Calculated properties

Task: estimate the r²SCAN result for Zn at the Mn position in BaSrMn2O5 [P4/mmm, no. 123] (1 in 8) (remark: not the ground state).
Answer: substitution energy E_sub 1.3 eV

Task: estimate the HSE result for a neutral Y-on-Sc antisite (8-fold site) in YSc4Ir5 [P4/mmm, no. 123] (40-atom cell).
Answer: calculated E_gap (HOMO-LUMO) 0.000 eV

In experiments on bulk SiO2 (phase not stated), the band gap is 8.8 eV.
Task: estimate the HSE result for the alpha-cristobalite silicon(IV) oxide(001) surface (7.0 Å film).
Answer: calculated VBM–CBM gap 5.4 eV

Task: estimate the GW (G0W0 from HSE06) result for a neutral Sb-on-P antisite (site 4 of 5) in B6P5Sb [Cm] (48-atom cell).
Answer: calculated largest gap near E_F 1.255 eV and calculated E_gap (HOMO-LUMO) 1.255 eV

Task: estimate the DFT-LDA result for a neutral Ge interstitial in Y2Zn6Ge3 [P31m] (33-atom cell, from the pure elements) (remark: doubtful: it includes the strain energy of another functional's geometry).
Answer: defect formation energy 1.9 eV

Task: estimate the HSE result for a neutral Au-on-Ni antisite in NiAu4Cu2 [I4/mmm, no. 139] (28-atom cell).
Answer: average DOS within approximately ±0.4 eV of the Fermi level 0.268 states/eV per atom

Q: What does r²SCAN give for the (110) surface of MgYPt2 [P4/mmm] (7.3 Å film)?
A: The surface energy per unit area is 1.1 J m⁻².

Q: What does vdW-DF-cx give for Cs2IrFCl5 [I4mm, no. 107]?
A: The average DOS within approximately ±0.4 eV of the Fermi level is 0.636 states/eV per atom, the spin polarization around the Fermi energy is -35.92 % and the maximum local spin moment is 0.602 μB.

Task: estimate the optPBE-vdW result for Pt at the Fe position in Fe2Co3Ni3 [P-1, no. 2] (1 in 8).
Answer: average DOS within approximately ±0.4 eV of the Fermi level 1.201 states/eV per atom, spin polarization around the Fermi energy -48.31 %, total spin magnetic moment of the cell 43.93 μB and maximum local spin moment 2.378 μB

Task: estimate the HSE result for a neutral Ru vacancy defect in RuRh3Al4 [Pmmm, no. 47] (32-atom cell, from the pure elements) (remark: doubtful: it includes the strain energy of another functional's geometry).
Answer: defect formation energy 2.6 eV

Q: What does PET-OMat-S (machine-learned potential) give for As at the Sn position in Ba2SnBiO6 [Fm-3m, no. 225] (1 in 4)?
A: The substitution energy E_sub is 0.6 eV.

Q: What does r²SCAN give for NpRh2Ge2 [I4/mmm, no. 139]?
A: The average DOS within approximately ±0.2 eV of the Fermi level is 0.485 states/eV per atom, the spin polarization around the Fermi energy is 14.60 % and the maximum local spin moment is 3.862 μB.

Q: What does optB88-vdW give for Cd substituting for Au in Y4AuCu2Zn [R-3m] (1 in 4)?
A: The average DOS within approximately ±0.4 eV of the Fermi level is 0.793 states/eV per atom.

Task: estimate the HSE result for the Mg2Ni3As(10-10) surface [P6_3/mmc, no. 194] (8.6 Å film).
Answer: calculated VBM–CBM gap 0.0 eV

Q: What does PET-OMAD-S (machine-learned potential) give for La3Pd2CuIn3 [P-62m]?
A: The elastic stiffness constant C44 is 49.48 GPa, the Poisson's ratio (Voigt–Reuss–Hill average) is 0.320, the polycrystalline longitudinal sound velocity is 3.817 km s⁻¹, the shear sound speed (polycrystalline) is 1.962 km s⁻¹ and the Debye temperature from elastic constants is 230.2 K.

Q: What does HSE06+D3 give for PdSe6I2 [P-1, no. 2]?
A: The lattice parameter a is 4.716 angstrom, the lattice parameter b is 7.752 angstrom, the lattice constant c is 8.248 angstrom, the ρ is 5.128 g/cm3, the average nearest-neighbor distance is 2.413 angstrom and the mean layer spacing is 6.675 angstrom.

Q: What does GGA-PBEsol give for Zn at the Al position in FeCoAl2 [P4/mmm, no. 123] (1 in 16)?
A: The average DOS within approximately ±0.4 eV of the Fermi level is 0.777 states/eV per atom, the spin polarization around the Fermi energy is -38.76 %, the total spin magnetic moment of the cell is 4.682 μB and the maximum local spin moment is 0.934 μB.

Experimentally, TlO4Cl (Pnma) has a volume of 17.02 Å³/atom (diffraction).
Q: What does HSE give for orthorhombic TlO4Cl [Pnma]?
A: The average volume per atom is 18 Å^3/atom.

Task: estimate the r²SCAN result for Ag at the Au position (site 2 of 3) in La2Au4Ga3Al [C222, no. 21] (1 in 12) (remark: doubtful: it includes the strain energy of another functional's geometry).
Answer: substitution energy E_sub 0.6 eV

Task: estimate the r²SCAN result for a neutral native Zr interstitial in ZrIrIn5 [P4/mmm, no. 123] (28-atom cell).
Answer: average DOS within approximately ±0.4 eV of the Fermi level 0.424 states/eV per atom

Q: What does AM05 give for Cr substituting for Al in B20 PtAl [P213] (1 in 16)?
A: The average DOS within approximately ±0.4 eV of the Fermi level is 0.289 states/eV per atom, the spin polarization around the Fermi energy is 33.17 %, the total spin magnetic moment of the cell is 2.835 μB and the maximum local spin moment is 2.896 μB.

Q: What does HISS+SOC give for the CaLaAuZn(110) surface [F-43m, no. 216] (7.7 Å film) (remark: doubtful: it includes the strain energy of another functional's geometry)?
A: The surface energy per unit area is 0.8 J m⁻².

Task: estimate the GGA-PBEsol result for a (110) film of RhPt2Al3 (about 8 Å thick, with Cu for the outermost Al).
Answer: average nearest-neighbor distance 2.536 angstrom, distance between the outermost atomic planes 6.091 angstrom and distance from a substituted site to the nearest host atom in the film 2.600 angstrom

Q: What does r²SCAN give for the (110) surface of Cu3AsTe4 [Pmn21] (10.9 Å film)?
A: The average nearest-neighbor distance is 2.528 angstrom, the vertical distance between the film's topmost and bottommost nuclei is 10.25 angstrom and the smallest interatomic separation is 2.455 angstrom.

Task: estimate the DFT-LDA result for a neutral Au vacancy defect (site 6 of 7) in PdAu14In [Amm2, no. 38] (32-atom cell, from the pure elements) (remark: doubtful: it includes the strain energy of another functional's geometry).
Answer: defect formation energy 1.5 eV

Task: estimate the DFT-LDA result for Te at the S position (site 2 of 2) in Hf5S4Se6 [P-1, no. 2] (1 in 8) (remark: doubtful: it includes the strain energy of another functional's geometry).
Answer: substitution energy E_sub 1.5 eV

Task: estimate the GGA-PBEsol result for the MgLaCuP2(11-20) surface [P3m1, no. 156] (8.2 Å film).
Answer: EA 3.0 eV

Q: What does GGA-PBEsol give for a (100)-oriented slab of TiNb2Ga2 (about 14 Å thick (on the ordered crystal's own axes))?
A: The lattice parameter a is 3.491 angstrom, the lattice parameter b is 6.824 angstrom, the average nearest-neighbor distance is 2.577 angstrom and the distance between the outermost atomic planes is 12.37 angstrom.

Q: What does r²SCAN give for Cs2Rb2ZnBi2 [R-3m] (remark: doubtful)?
A: The hole effective mass m_h* harmonically averaged over directions is 1.289 m_e.

Task: estimate the GAM result for a neutral Zn vacancy defect in Cu9ZnGa2 [P4/mmm, no. 123] (48-atom cell, from the pure elements) (remark: doubtful: it includes the strain energy of another functional's geometry).
Answer: defect formation energy 1.6 eV

Task: estimate the HSE result for BaCa4Zn [P4/mmm, no. 123].
Answer: calculated VBM–CBM gap 0.0 eV

Q: What does GGA-PBEsol give for TaPd6Cu5 [Cmmm]?
A: The heat of formation is -0.2 eV per atom.